Simulation summary

ordered Mg<sub>0.25</sub>Zn<sub>0.75</sub>S (Pm), under uniaxial strain of -2.4% in the [010] direction; PBEsol; a-axis lattice constant 6.307 Å; cell length b 3.741 Å; cell length c 6.726 Å; D<sub>calc</sub> 3.649 g/cc; ⟨d<sub>NN</sub>⟩ 2.325 Å; shortest bond length from S to its first coordination sphere 2.299 Å
BiLaO<sub>6</sub>Sc<sub>2</sub> (P3m1), at a pressure of 5 GPa; PBE; a-axis lattice constant 3.629 Å; cell length c 11.75 Å; D<sub>calc</sub> 6.613 g/cc; ⟨d<sub>NN</sub>⟩ 2.196 Å; shortest bond length from La to its first coordination sphere 2.307 Å; distance from La to its farthest first-shell neighbor 2.482 Å
simple cubic Sb; r2SCAN; a-axis lattice constant 3.087 Å; D<sub>calc</sub> 6.873 g/cc; ⟨d<sub>NN</sub>⟩ 3.087 Å; shortest bond length from Sb to its first coordination sphere 3.087 Å; distance from Sb to its farthest first-shell neighbor 3.087 Å; vs lab value: a = 3.16 Å (diffraction); Sb (rhombohedral, R-3m): density = 6.7 g/cm³ (293 K)
cubic K<sub>2</sub>O<sub>3</sub>Sn<sub>2</sub>, +1.6% equibiaxial strain in (111); PBEsol; a-axis lattice constant 8.385 Å; D<sub>calc</sub> 4.098 g/cc; ⟨d<sub>NN</sub>⟩ 2.291 Å; shortest bond length from K to its first coordination sphere 2.837 Å; distance from K to its farthest first-shell neighbor 3.009 Å; out-of-plane strain ε<sub>⊥</sub> for the (111) orientation -0.724 %; vs lab value: unstrained K2O3Sn2 (rhombohedral, R-3m): density = 3.98 g/cm³
TiSnS4 (Imma); PBE; a-axis lattice constant 6.980 Å; cell length b 7.435 Å; cell length c 10.38 Å; D<sub>calc</sub> 3.633 g/cc; ⟨d<sub>NN</sub>⟩ 2.482 Å; shortest bond length from Ti to its first coordination sphere 2.442 Å
C<sub>4</sub>Ge<sub>2</sub>Si<sub>5</sub>Sn (Cm), +0.75% equibiaxial strain in (010); r2SCAN; a-axis lattice constant 17.86 Å; cell length b 3.403 Å; cell length c 6.028 Å; D<sub>calc</sub> 4.310 g/cc; ⟨d<sub>NN</sub>⟩ 2.029 Å; shortest bond length from Si to its first coordination sphere 1.865 Å
Cr3Mn5O12 (R-3); PBE+U; a-axis lattice constant 10.51 Å; cell length c 6.449 Å
InN<sub>8</sub>ScY<sub>6</sub> (R-3m), -1% equibiaxial strain in (10-10); PBEsol; a-axis lattice constant 3.401 Å; cell length c 65.08 Å; D<sub>calc</sub> 6.202 g/cc; ⟨d<sub>NN</sub>⟩ 2.363 Å; shortest bond length from Y to its first coordination sphere 2.356 Å; distance from Y to its farthest first-shell neighbor 2.423 Å
Mo<sub>2</sub>Se<sub>8</sub>TaW (P-6m2), -0.5% equibiaxial strain in (11-20); PBE+D3(BJ); a-axis lattice constant 3.306 Å; cell length c 25.27 Å; D<sub>calc</sub> 8.226 g/cc; ⟨d<sub>NN</sub>⟩ 2.542 Å; shortest bond length from W to its first coordination sphere 2.538 Å; distance from W to its farthest first-shell neighbor 2.542 Å
AlB<sub>3</sub>N<sub>4</sub> (Pmm2); rev-vdW-DF2; a-axis lattice constant 2.646 Å; cell length b 6.387 Å; cell length c 4.717 Å; D<sub>calc</sub> 2.404 g/cc; ⟨d<sub>NN</sub>⟩ 1.503 Å; shortest bond length from N to its first coordination sphere 1.369 Å
InN<sub>4</sub>Sc<sub>2</sub>Y (Pmm2); r2SCAN; a-axis lattice constant 3.291 Å; cell length b 4.661 Å; cell length c 6.570 Å; D<sub>calc</sub> 5.762 g/cc; ⟨d<sub>NN</sub>⟩ 2.279 Å; shortest bond length from In to its first coordination sphere 2.332 Å
Ge<sub>2</sub>Pt<sub>6</sub>Si (P-6); r2SCAN; a-axis lattice constant 6.640 Å; cell length c 3.583 Å; D<sub>calc</sub> 16.31 g/cc; ⟨d<sub>NN</sub>⟩ 2.464 Å; shortest bond length from Pt to its first coordination sphere 2.389 Å; distance from Pt to its farthest first-shell neighbor 2.981 Å
Ge<sub>4</sub>Ni<sub>3</sub>Pt (P4/mmm), at a pressure of 15 GPa; PBEsol; a-axis lattice constant 2.868 Å; cell length c 11.96 Å; D<sub>calc</sub> 11.17 g/cc; ⟨d<sub>NN</sub>⟩ 2.496 Å; shortest bond length from Ge to its first coordination sphere 2.463 Å; distance from Ge to its farthest first-shell neighbor 3.420 Å
Ge<sub>2</sub>Ni<sub>4</sub>Y (P4<sub>2</sub>/mnm); PBE; a-axis lattice constant 7.284 Å; cell length c 3.746 Å
ordered Ge<sub>0.125</sub>Si<sub>0.875</sub> (P-43m); PBE; a-axis lattice constant 5.508 Å; D<sub>calc</sub> 2.675 g/cc; ⟨d<sub>NN</sub>⟩ 2.380 Å; shortest bond length from Si to its first coordination sphere 2.375 Å; distance from Si to its farthest first-shell neighbor 2.415 Å
CdGeS<sub>2</sub> (I4/mcm); PBE+D3(BJ); a-axis lattice constant 8.287 Å; cell length c 5.835 Å; D<sub>calc</sub> 4.130 g/cc; ⟨d<sub>NN</sub>⟩ 2.441 Å; shortest bond length from Cd to its first coordination sphere 2.917 Å; distance from Cd to its farthest first-shell neighbor 2.917 Å
HfSi<sub>4</sub>Ti<sub>2</sub>Zr (Pmmm), at a pressure of 3 GPa; r2SCAN; a-axis lattice constant 3.741 Å; cell length b 4.368 Å; cell length c 7.689 Å; D<sub>calc</sub> 6.314 g/cc; ⟨d<sub>NN</sub>⟩ 2.677 Å; shortest bond length from Hf to its first coordination sphere 2.671 Å
Ca<sub>2</sub>Co<sub>2</sub>O<sub>5</sub> (Pbam); r2SCAN; a-axis lattice constant 5.375 Å; cell length b 10.07 Å; cell length c 3.692 Å; D<sub>calc</sub> 4.619 g/cc; ⟨d<sub>NN</sub>⟩ 1.974 Å
As<sub>3</sub>Br<sub>3</sub>Te<sub>2</sub>W<sub>4</sub> (Pm); PBE+D3(BJ); a-axis lattice constant 5.925 Å; cell length b 3.326 Å; cell length c 13.26 Å; D<sub>calc</sub> 9.249 g/cc; ⟨d<sub>NN</sub>⟩ 2.602 Å; β (conventional cell) 91.61 degrees
VCr3Si4 (R3), +0.8% biaxial strain in the (0001) plane; PBEsol; a-axis lattice constant 6.513 Å; cell length c 7.947 Å; D<sub>calc</sub> 5.448 g/cc; ⟨d<sub>NN</sub>⟩ 2.315 Å; shortest bond length from Si to its first coordination sphere 2.296 Å; distance from Si to its farthest first-shell neighbor 2.876 Å
P<sub>2</sub>PbSi (P3m1); PBE+D3(BJ); a-axis lattice constant 3.720 Å; cell length c 8.462 Å; D<sub>calc</sub> 4.866 g/cc; ⟨d<sub>NN</sub>⟩ 2.347 Å; shortest bond length from Pb to its first coordination sphere 2.632 Å; distance from Pb to its farthest first-shell neighbor 2.632 Å
N<sub>5</sub>VW<sub>4</sub> (P-6m2), -0.75% equibiaxial strain in (0001); PBE; a-axis lattice constant 2.835 Å; cell length c 14.31 Å; D<sub>calc</sub> 14.28 g/cc; ⟨d<sub>NN</sub>⟩ 2.160 Å; shortest bond length from N to its first coordination sphere 2.111 Å; distance from N to its farthest first-shell neighbor 2.228 Å
PtSi<sub>3</sub>Sm (I4mm), -1% equibiaxial strain in (001); PBE; a-axis lattice constant 4.262 Å; cell length c 9.821 Å; D<sub>calc</sub> 8.001 g/cc; ⟨d<sub>NN</sub>⟩ 2.554 Å; shortest bond length from Sm to its first coordination sphere 3.137 Å; distance from Sm to its farthest first-shell neighbor 3.432 Å
ordered Ge<sub>1.5</sub>Sn<sub>1.5</sub>N<sub>4</sub> (Pm), under uniaxial strain of -2% in the [001] direction; PBE; a-axis lattice constant 8.513 Å; cell length b 3.287 Å; cell length c 8.369 Å; D<sub>calc</sub> 5.527 g/cc; ⟨d<sub>NN</sub>⟩ 1.912 Å; shortest bond length from N to its first coordination sphere 1.849 Å
C<sub>2</sub>HfSi (P6<sub>3</sub>mc), +1% equibiaxial strain in (0001); PBE; a-axis lattice constant 3.342 Å; cell length c 11.12 Å; D<sub>calc</sub> 7.119 g/cc; ⟨d<sub>NN</sub>⟩ 1.982 Å; shortest bond length from C to its first coordination sphere 1.900 Å; distance from C to its farthest first-shell neighbor 2.216 Å
GeO<sub>6</sub>PbTi<sub>2</sub> (P4/mmm), at a pressure of 5 GPa; PBEsol; a-axis lattice constant 3.851 Å; cell length c 7.691 Å; D<sub>calc</sub> 6.866 g/cc; ⟨d<sub>NN</sub>⟩ 2.071 Å; shortest bond length from Pb to its first coordination sphere 2.723 Å; distance from Pb to its farthest first-shell neighbor 2.770 Å
cubic CsPbCl3 (Pm-3m); PBE; a-axis lattice constant 5.731 Å; D<sub>calc</sub> 3.939 g/cc; ⟨d<sub>NN</sub>⟩ 3.103 Å; vs lab value: a = 5.605 Å (cubic), density = 4.168 g/cm³ (cubic perovskite, 323 K, X-ray)
ordered GeS<sub>0.25</sub>Se<sub>0.75</sub> (Pm), +2% equibiaxial strain in (001); rev-vdW-DF2; a-axis lattice constant 4.460 Å; cell length b 3.919 Å; cell length c 10.84 Å; D<sub>calc</sub> 4.905 g/cc; ⟨d<sub>NN</sub>⟩ 2.539 Å; shortest bond length from S to its first coordination sphere 2.427 Å
Bi<sub>2</sub>GeSb<sub>2</sub>Te<sub>7</sub> (P-3m1); rev-vdW-DF2; a-axis lattice constant 4.345 Å; cell length c 23.95 Å; D<sub>calc</sub> 6.902 g/cc; ⟨d<sub>NN</sub>⟩ 3.050 Å
ordered WS<sub>1.25</sub>Se<sub>0.75</sub> (Pm); PBE+D3(BJ); a-axis lattice constant 5.539 Å; cell length b 3.199 Å; cell length c 12.40 Å; D<sub>calc</sub> 8.556 g/cc; ⟨d<sub>NN</sub>⟩ 2.439 Å; β (conventional cell) 90.02 degrees
FeCoNi (Imm2), +1% uniaxial strain along [100]; PBEsol; a-axis lattice constant 2.466 Å; cell length b 3.490 Å; cell length c 7.456 Å; D<sub>calc</sub> 8.977 g/cc; ⟨d<sub>NN</sub>⟩ 2.466 Å; shortest bond length from Co to its first coordination sphere 2.466 Å
C<sub>2</sub>SiW (P3m1), at a pressure of 8 GPa; PBEsol; a-axis lattice constant 3.058 Å; cell length c 21.87 Å; D<sub>calc</sub> 8.848 g/cc; ⟨d<sub>NN</sub>⟩ 1.919 Å